First-principles data

Within PET-MAD-S 1.6 (machine-learned potential), LaInGa in P3m1 (remark: without LO-TO splitting) is found to have a highest zone-center phonon of 193 cm-1.

Within PET-OMAD-S (machine-learned potential), In2AlAs3 in Cmc2_1 is found to have a mean lattice thermal conductivity at 300 K of 10.33 W/(m K) and a mean lattice thermal conductivity at 300 K with a single isotope of each element of 10.34 W/(m K).

Within vdW-DF-C09, Rb2LiBi in Cmcm ((001) plane strained biaxially by +1%) is found to have a calculated smallest direct gap of 0.504 eV.

Sc2AgSi2 in P4/mbm was studied in PET-OMAD-S (machine-learned potential), where its elastic constant C44 equals 88.02 GPa, its Poisson's ratio (Hill average) equals 0.209, its longitudinal speed of sound in a polycrystal equals 6.218 km/s, its transverse speed of sound in a polycrystal equals 3.769 km/s and its elastic Debye temperature equals 480.2 K.

rock-salt zirconium mononitride (-1.2% uniaxial strain parallel to [001]) was studied in HSE06 hybrid DFT, where its calculated band gap equals 0.00 eV. In experiments on unstrained ZrN (Fm-3m), the band gap is 0 eV (a metal, no gap).

Within MACE-MPA-0 (machine-learned potential), L10 VIr is found to have a lowest optical phonon at the zone centre (negative if imaginary) of 104.1 cm⁻¹.

Cs2Pb2Br3Cl3 in Cm was studied in HSE06 hybrid DFT, where its formation energy equals -1.53 eV/atom.

Hg2CdZnTe4 in I-4 was studied in PET-OMAD-S (machine-learned potential), where its bulk modulus equals 42 GPa.

SnGe7Si4 in P1 was studied in HSE06 hybrid DFT, where its calculated band gap equals 0.91 eV.

Ga2BP3 in P3m1 was studied in PET-OMat-S (machine-learned potential) (remark: without LO-TO splitting), where its highest zone-center phonon equals 710 cm-1.

BaZnTe2O7 in Ama2 (-3% biaxial strain in the (001) plane) was studied in HSE06 hybrid DFT, where its lowest optical phonon at the zone centre (negative if imaginary) equals 56.26 cm⁻¹.

Within AM05, LiCa2AlO4 in I-42m is found to have a volume of 14.1 Å³/atom.

Within DFT (PBEsol), Mo4AuC2As in P-6m2 is found to have a lowest optical phonon at the zone centre (negative if imaginary) of 62.80 cm⁻¹, a resistivity from phonons at 300 K (in the basal plane) of 66.23 μΩ cm, a resistivity from phonons at 300 K (along c) of 125.0 μΩ cm, an electron-phonon coupling constant λ of 1.147 and an electrons' mean free path at 300 K of 1.504 nm.

Within DFT (PBEsol), LiRuSb2O6 in R3 (on the lattice of LiRuBi2O6) is found to have a calculated band gap of 0.00 eV.

Within SevenNet-0 (machine-learned potential), C15 ZrCo2 (-1.6% uniaxial strain parallel to [001]) is found to have a volume of 13.8 Å³/atom. In experiments on unstrained ZrCo2 (Fd-3m), the volume is 13.89 Å³/atom (diffraction).

Within rMS-RPBEl, Sc2N in P-3m1 is found to have a formation energy of -1.15 eV/atom.